{"compound": "trigonal GeSb4Te7", "system": "+4.5% shear strain between [11-20] and [0001]", "method": "rev-vdW-DF2", "energy relative to the unstrained cell [meV/atom]": 6.398, "shear stress [GPa]": 1.364}
{"compound": "V3S4", "space_group": "P6_3/m", "system": "+0.8% uniaxial strain along [11-20]", "experiment": "unstrained V3S4 (P63/m): volume 16.91 Å³/atom (170 K, diffraction)", "method": "DFT (r2SCAN)", "volume [Å³ per atom]": 16.6}
{"compound": "InOCl", "system": "freestanding sheet, -1.2% biaxial strain in its plane", "method": "DFT (PBE)", "energy relative to the unstrained cell [meV/atom]": 2.834, "mean in-plane stress, positive in tension [N/m]": -1.466}
{"compound": "FeCl2", "space_group": "R-3m", "experiment": "a = 3.6 Å, density 3.16 g/cm³ (hexagonal, 298 K)", "method": "rev-vdW-DF2", "lattice constant a [Å]": 3.473, "lattice constant c [Å]": 17.58, "density [g/cm³]": 3.439, "mean distance to the nearest neighbour [Å]": 2.450}
{"compound": "MnVO3", "space_group": "R-3", "system": "at 1.5 GPa", "method": "DFT (PBEsol)", "remark": "doubtful", "density of states within about 0.2 eV of the Fermi level [states/eV per atom]": 0.391, "spin polarisation near the Fermi level [%]": -83.29}
{"compound": "ZrS2", "system": "freestanding sheet", "method": "hybrid DFT (HSE06)", "calculated band gap [eV]": 1.91}
{"compound": "ordered In0.5Al0.5N", "space_group": "Pmc2_1", "system": "+1.6% biaxial strain in the (001) plane", "method": "DFT (PBE)", "longest distance from Al to its first shell of neighbours [Å]": 1.969, "strain normal to the (001) plane [%]": -0.941}
{"compound": "Ga3P2Sb", "space_group": "P3m1", "method": "DFT (PBEsol)", "volume [Å³ per atom]": 22.7}
{"compound": "SiSn", "space_group": "P63mc", "method": "TPSS", "volume [Å³ per atom]": 27.7}
{"compound": "InTe", "space_group": "P6_3/mmc", "system": "-2.4% biaxial strain in the (0001) plane", "experiment": "InTe (P63/mmc): band gap 1.8 eV (film, 2 layers, scanning tunnelling spectroscopy)", "method": "hybrid DFT (HSE06)", "calculated band gap [eV]": 0.84}
{"compound": "ordered MnGa0.75Al0.25", "space_group": "Pmmm", "method": "DFT (PBEsol)", "net magnetic moment [μB per atom]": 1.19}
{"compound": "Bi", "space_group": "Fm-3m", "method": "DFT-LDA", "density of states within about 0.2 eV of the Fermi level [states/eV per atom]": 0.694, "mean Fermi velocity [10⁵ m/s]": 13.21}